With r2SCAN meta-GGA, we obtain for a (010) slab of Ho₂NiIn (No. 63) (NSP calculation) an E_vac − EF of 3.21 eV.
Calculations on ScAl₂B₆ (No. 55) with r2SCAN meta-GGA yield an E_f of -0.36 eV atom⁻¹.
Calculations on Mg4Te3S (Pmn21) with r2SCAN+rVV10 yield a net magnetization of 0.00 μB per atom.
Calculations on LiSc₃Te₄ (No. 139) with r2SCAN meta-GGA yield an elongation of the equilibrium crystal habit of 1, an equilibrium crystal shape (ECS) flatness of 1.025, an area-averaged γ of the equilibrium crystal shape (ECS) of 0.35 J/m^2, an E_f of a 5 nm nanoparticle of -1.248 eV atom⁻¹ and a degree of sphericity of the equilibrium crystal habit of 0.81.
Calculations on MgSn(SO₄)₃ (No. 161) with r2SCANh yield an E_f of -1.73 eV atom⁻¹.
With r2SCAN meta-GGA, we obtain for Zr₂S (No. 194) a net magnetization of 0.00 μB per atom.
Calculations on NaSrFeF₆ (No. 19) with r2SCAN+U yield a volume of 14.4 Å³/atom. As measured, it has a volume of 14.51 Å³/atom (diffraction).
With a fit to the RPA's screening (on r2SCAN's bands), we obtain for ZrSnO₄ (No. 13) a screening wave vector of 1.44 Å⁻¹.
With r2SCAN meta-GGA, we obtain for Sm₃ThN₄ (No. 65) an E_f of -1.78 eV atom⁻¹.
Calculations on 1T-PtSe2 (P-3m1) with r2SCAN+rVV10 yield a sliding energy barrier of 4.14 meV/Å².
Calculations on double perovskite strontium yttrium tantalate with r2SCAN meta-GGA yield an E_f of -3.47 eV atom⁻¹.
With r2SCAN meta-GGA, we obtain for Al₂₈BC₂₁ (No. 146) (NSP calculation) a mass density of 3.01 g cm⁻³, an E_coh per atom of 5.48 eV atom⁻¹ and an electronic DOS g(EF) of 0.093 per eV per atom.
With r2SCAN meta-GGA, we obtain for Mg₇Mn(O₂)₈ (No. 148) an E_f of -1.77 eV atom⁻¹.
With r2SCAN meta-GGA, we obtain for barysilite-type Pb₃Si₂O₇ a mass density of 6.72 g cm⁻³, an energy relative to competing phases of -1 meV atom⁻¹ and an E_coh per atom of 5.33 eV atom⁻¹. Experimentally, it has a density of 6.707 g/cm³ (barysilite).
Calculations on CaIn₃ (No. 221) with r2SCAN+rVV10 yield a net magnetization of 0.00 μB per atom.
With r2SCAN+rVV10, we obtain for MgGeBr₄ (No. 166) a G of 11 GPa and a Young's modulus E of 28 GPa.
Calculations on dilute-limit In incorporation in Co₇Ni (No. 225) with r2SCAN meta-GGA yield a solution energy of In of 1.13 eV, an enthalpy of dissolution per In atom at saturation of 1.49 eV and a V(cell with one In solute) − V(pristine cell) of 8.7 Å^3.
With r2SCAN meta-GGA, we obtain for ZrTi₂Co (No. 63) a calculated band gap Eg of 0.00 eV.
Calculations on the (151) surface of ZrSi2 (Cmcm) with GGA-PBEsol yield a surface energy per unit area of 1.83 J/m^2.
With r2SCAN+rVV10, we obtain for CaY₂Te₃ (No. 164) a volume of 29.8 Å³/atom.
Calculations on the (110) surface of ThWB4 (Cmmm) with r2SCAN+rVV10 yield a surface energy per unit area of 2.51 J/m^2.
Calculations on NiPt₄Zn₃ (No. 139) with r2SCAN meta-GGA (remark: the magnetic order is undecided) yield a largest atom-resolved magnetic moment of 0.99 μ_B, a μ_0M_s of 0.00 T, a magnitude of the spin polarization at the Fermi level of 0.00 % and a lowest energy among non-FM spin configurations, referenced to FM of -4 meV per magnetic atom.
With r2SCAN meta-GGA, we obtain for a (100) slab of half-Heusler HoPtSb an E_vac − EF of 3.78 eV.
With r2SCAN meta-GGA, we obtain for Pd₅GeSb (No. 123) a volume of 16.2 Å³/atom.
With r2SCAN meta-GGA, we obtain for TiTaN (No. 65) a volume of 12.8 Å³/atom.
Calculations on a (100) slab of ScCo₂Ni₂InSn₂ (No. 115) (slab: large) with r2SCAN meta-GGA yield an energy of sulfur adsorption with the regularized-restored SCAN (r²SCAN) functional of -3.28 eV.
Calculations on AgCuInGaTe₄ (No. 82) with r2SCAN+rVV10 yield a volume of 30.0 Å³/atom.
With r2SCAN, harmonic, we obtain for CaHfSb₂ (No. 166) a r2SCAN frequency of the lowest optical mode at Γ (negative values denote imaginary frequencies) of 104 1/cm, an ω_max(Γ) (r2SCAN, no LO-TO splitting) of 190 1/cm, a lowest r2SCAN phonon frequency at zone-boundary points q = G/2 (negative if imaginary) of 43 1/cm, a max. imag. phonon freq. (r2SCAN, listed as negative, 0 if none) of 0 1/cm, a highest lattice vibrational frequency from the r2SCAN meta-GGA of 201 1/cm and a r²SCAN mean phonon frequency of 123 1/cm.
With r2SCAN meta-GGA, we obtain for a (100) slab of Ca₃Ga₄O₉ (No. 35) a surface energy per unit area of 1.40 J/m^2.
Calculations on AuGa15Bi8P8 (C2) with r2SCAN+rVV10 yield a calculated band gap Eg of 0.00 eV.
Calculations on Sr7NiRh8Te8O48 (P1) with r2SCAN meta-GGA yield a G of 43 GPa and a Young's modulus E of 111 GPa.
Calculations on LaScIr (No. 129) with r2SCAN+rVV10 yield a compression modulus of 88 GPa.